According to rSCAN, TiGe$_{2}$O$_{6}$ in No. 21 (remark: doubtful) has an electron band mass of 2.46 m_0.

According to HSE03, the (11$\bar{2}$0) facet of AlBiO$_{3}$ in No. 148 (7.6 Å thick) has a calculated minimum direct band gap of 3.648 eV.

At the r2SCAN level, Mg4ZnCd2O7 in Cm shows a cell volume per atom of 10.6 Å³ per atom.

According to PBEsol, a gold dopant on a copper site in CuZnS$_{2}$ in No. 156 (+2% biaxial strain in the (0001) plane, 1/9 doping) has a ΔE$_{sub}$ of 0.67 eV.

According to PBE, a gallium dopant on a silicon site in LaCuSi in No. 194 (substitution level 1/8) (remark: doubtful: it includes the strain energy of another functional's geometry) has a ΔE$_{sub}$ of 0.53 eV.

At the PET-OMAD-S (machine-learned potential) level, a phosphorus dopant on a tellurium site in indium(II) telluride in No. 140 (+1% biaxial strain in the (001) plane, 1/16 doping) shows a ΔE$_{sub}$ of 1.10 eV.

Experimentally, Ga0.5Al1.5O3 (alloy, R-3c) has a band gap of 7.88 eV (film, XPS energy-loss onset). According to PBE+D3(BJ), a silicon dopant on an aluminum site (site 1 of 3) in ordered Ga$_{0.5}$Al$_{1.5}$O$_{3}$ in No. 146 (substitution level 1/12) has a calculated maximum bandgap in the neighbourhood of the Fermi energy of 4.466 eV and a calculated energy of the lowest unoccupied state relative to the highest occupied state of 0.000 eV.

At the LDA level, Co$_{2}$NiCu$_{2}$ in No. 71 (remark: doubtful: it includes the strain energy of another functional's geometry) shows a formation energy of 0.11 eV per atom.

At the MACE-MPA-0 (machine-learned potential) level, Cd$_{3}$InGaGeO$_{8}$ in No. 8 shows a formation energy of -1.48 eV per atom.

At the LDA level, a germanium dopant on an antimony site in rhombohedral antimony(III) iodide in No. 148 (-0.5% biaxial strain in the (0001) plane, 1/8 doping) (remark: doubtful) shows a net spin magnetization integrated over the cell of 0.004 Bohr magnetons and a largest local magnetic moment (spin contribution) of 0.000 Bohr magnetons.

According to BLYP, the (11-20) surface of TiCu in P-6m2 (8.1 Å film) has a DOS within ~0.2 eV of E$_{F}$ of 1.214 states/eV per atom.

At the SevenNet-l3i5 (machine-learned potential) level, In$_{3}$Ga$_{2}$AlP$_{6}$ in No. 5 shows a formation energy of -0.36 eV per atom.

According to PET-OMat-S (machine-learned potential), Pt$_{6}$SiGe$_{2}$ in No. 174 has an incompressibility of 179 GPa.

At the vdW-DF-C09 level, Ti$_{4}$W$_{2}$NbMoSi$_{8}$ in No. 38 shows a cell volume per atom of 14.7 Å³ per atom.

According to PBEsol, the (11-20) surface of InAlSb2 in R3m (6.7 Å film) (remark: doubtful: the gap is so narrow that the bands may be crossed or inverted) has a calculated electronic band gap of 0.11 eV.

According to PBE, Rh$_{2}$CdPb$_{2}$Ge in No. 42 has a formation energy of -0.07 eV per atom.

According to HSE06@PBE, a 2D sheet of W$_{2}$MoS$_{4}$Se$_{2}$ in No. 8 (1-layer) has a calculated electronic band gap of 2.33 eV.

According to r2SCAN+rVV10, the (11$\bar{2}$0) facet of ordered Mg$_{0.5}$Zn$_{0.5}$O in No. 156 (8.2 Å thick) (remark: doubtful: it includes the strain energy of another functional's geometry) has a surface energy γ of 1.43 J m-2.

According to BLYP, a tellurium dopant on a selenium site (4-fold site) in Ti$_{3}$Se$_{4}$ in No. 176 (substitution level 1/16) (remark: doubtful: it includes the strain energy of another functional's geometry) has a ΔE$_{sub}$ of 0.95 eV.

According to PBEsol, ordered Hf$_{0.5}$Ti$_{0.5}$Si$_{0.5}$Ge$_{0.5}$ in No. 47 has a calculated electronic band gap of 0.00 eV.

According to PBE, a neutral O vacancy (next to 1 Si) in Hf2GeSiO8 in I-4 (24-atom cell, from the pure elements) has a defect formation energy of 5.75 eV.

At the PBE+D3(BJ) level, a 2D sheet of ordered ZrS$_{0.5}$SeTe$_{0.5}$ in No. 6 (1-layer) (remark: doubtful) shows a DOS within ~0.2 eV of E$_{F}$ of 0.129 states/eV per atom.

At the HSE06 level, the (001) facet of reidite (zirconium(IV) silicate) (13.3 Å thick) shows an ionization potential (IP) of 8.56 eV.

At the PBEsol level, the (10-11) surface of SnGe2 in P-3m1 (6.9 Å film, hydrogen-capped) shows an electron affinity of 4.22 eV.

According to r2SCAN, the (110) facet of CuSi$_{2}$N$_{3}$ in No. 36 (9.5 Å thick) has a ⟨d$_{NN}$⟩ of 1.731 Å, an extent of the slab's atomic coordinates along the surface normal of 8.207 Å and a minimum nearest-neighbour distance of 1.648 Å.

According to PW91, Ti$_{3}$SiO$_{8}$ in No. 21 has a cell volume per atom of 11.0 Å³ per atom.

According to LDA, a 2D sheet of MgP$_{2}$SnS$_{6}$ in No. 5 (2L) has an electron affinity of 4.11 eV.

According to rVV10, a scandium dopant on a thorium site in BaThBr$_{6}$ in No. 51 (substitution level 1/4) (remark: doubtful) has a net spin magnetization integrated over the cell of 0.439 Bohr magnetons and a largest local magnetic moment (spin contribution) of 0.054 Bohr magnetons.

According to PBE, a neutral N vacancy (site 5 of 6) in InGa5N6 in P3m1 (36-atom cell) has an average outward relaxation of the first-neighbor shell around the defect of -0.038 Å and a largest atomic shift in the host crystal of 0.092 Å.

According to LDA, rubidium hexabromotellurate(IV) in No. 225 has a highest zone-center phonon frequency of the computed cell of 203.1 cm-1.

At the MACE-MPA-0 (machine-learned potential) level, NaLaHfZrO6 in I-4 shows a highest zone-center phonon frequency of the computed cell of 768.8 cm-1.

At the PBE level, a neutral missing magnesium atom in Mg$_{4}$SnPbO$_{8}$ in No. 216 (28-site supercell) shows an average outward relaxation of the first-neighbor shell around the defect of 0.190 Å and a largest atomic shift in the host crystal of 0.239 Å.